MnCN2 (manganese(II) carbodiimide) (I-42d, #122) | r²SCAN | density: 2.86 g/cm³ | energy above competing phases: 48 meV/atom | cohesive energy: 5.37 eV/atom
Li2CrO3 (C2/c, #15), double counting: following, kelvin: 600 | PBEsol+DMFT at 600 K, paramagnetic | gap of the paramagnet by DMFT: 1.1 eV | paramagnet's largest lasting local moment along one axis by DMFT: 1.9 μB | largest instantaneous local moment along one axis by DMFT: 2.31 μB
LiNbF6 (lithium hexafluoroniobate) (R-3, #148) | r²SCAN | density: 3.34 g/cm³ | energy above competing phases: -84 meV/atom | cohesive energy: 5.04 eV/atom
Ni4Rh3Pt (P-4m2, #115) | PBE | volume: 12.8 Å³ per atom
TlAl2ClF6 (P4bm, #100) | r²SCAN | formation energy: -3.27 eV per atom
Li2OsSi3 (P6_3/mmc, #194) | r²SCAN | bulk modulus: 117 GPa
MgZnS2 (Pna2_1, #33) | r²SCAN+rVV10 | net magnetic moment: 0.00 μB per atom
CsPbCl3 (caesium lead chloride) (Fddd, #70) | r²SCAN+rVV10 | volume: 39.6 Å³ per atom [measured: CsPbCl3 (Pm-3m): volume = 35.22 Å³/atom (diffraction)]